Computed values

- La2AsSe (space group #123): r²SCAN density of electronic states g(E) within roughly 0.4 eV on either side of the Fermi level 0.381 states/eV per atom
- Fe5Sn (space group #12), (100) slab, film 14.3 angstroms in thickness: r²SCAN vacuum work function 3.93 eV
- VAu (space group P21/m), (100) surface, 10.9 Å film: HSE (remark: doubtful: it includes the strain energy of another functional's geometry) surface energy per unit area 1.35 J/m²
- Sc2ZrPd3 (space group #123), neutral vacancy on the Zr sublattice, periodic cell with 24 atoms: HSE density of electronic states g(E) within roughly 0.4 eV on either side of the Fermi level 0.598 states/eV per atom
- MgRh2NiC (space group #123), Co dopant on a Rh site, site fraction 1/12: HSE03 density of electronic states g(E) within roughly 0.4 eV on either side of the Fermi level 0.204 states/eV per atom
- NbMnIrAl (space group #216), (110) slab, film 4.3 angstroms in thickness: HSE density of electronic states g(E) within roughly 0.2 eV on either side of the Fermi level 0.363 states/eV per atom, spin polarization around the Fermi energy 44.74 %, largest local magnetic moment (spin contribution) 3.825 μ_B
- LaYSbO2 (space group I4mm), neutral B interstitial, 25-atom cell: HSE density of electronic states g(E) within roughly 0.4 eV on either side of the Fermi level 0.024 states/eV per atom
- HfTa2MoC3 (space group R3m), (11-20) surface, 7.8 Å film: SCAN+rVV10 vacuum work function 3.97 eV
- SrCaRh2Ge2 (space group #99): LDA (remark: doubtful: it includes the strain energy of another functional's geometry) formation energy -0.76 eV per atom
- Mg5Rh4In (space group #123): HSE calculated energy gap 0.00 eV
- Sc5RhAu4 (space group #123), (110) slab, film 9.4 angstroms in thickness: r2SCAN+SOC (remark: doubtful) density of electronic states g(E) within roughly 0.2 eV on either side of the Fermi level 0.690 states/eV per atom
- ZrWO4 (space group #141), (110) slab, film 3.5 angstroms in thickness: r²SCAN surface energy per unit area 0.91 J/m²
- Au4In4Sn3Sb (space group #1): mBEEF density of electronic states g(E) within roughly 0.4 eV on either side of the Fermi level 0.365 states/eV per atom
- SrTaNO2 (space group #108), neutral vacancy on the N sublattice, periodic cell with 40 atoms: HSE (remark: doubtful: the moment doesn't fit the electron count, so bands are partly filled on this k-mesh) calculated largest E_g near the Fermi energy 1.518 eV, calculated energy of the lowest unoccupied state relative to the highest occupied state 0.000 eV, net μ_spin per cell 2 μ_B, largest local magnetic moment (spin contribution) 0.163 μ_B [experimental value: undoped SrTaNO2 (alloy, I4/mcm): band gap 2.16 eV (diffuse reflectance)]
- lacunar spinel Mo4GaS8 (space group #216), Se dopant on a S site (3-fold site), 12.5% Se doping: LDA (remark: doubtful: the cells may differ in a second way, such as a distortion that only some of them made, so their differences needn't come from the stated change) density of electronic states g(E) within roughly 0.4 eV on either side of the Fermi level 0.525 states/eV per atom
- L21 TiCo2Al, (110) slab, film 6.1 angstroms in thickness: WC density of electronic states g(E) within roughly 0.2 eV on either side of the Fermi level 0.859 states/eV per atom, largest local magnetic moment (spin contribution) 0.000 μ_B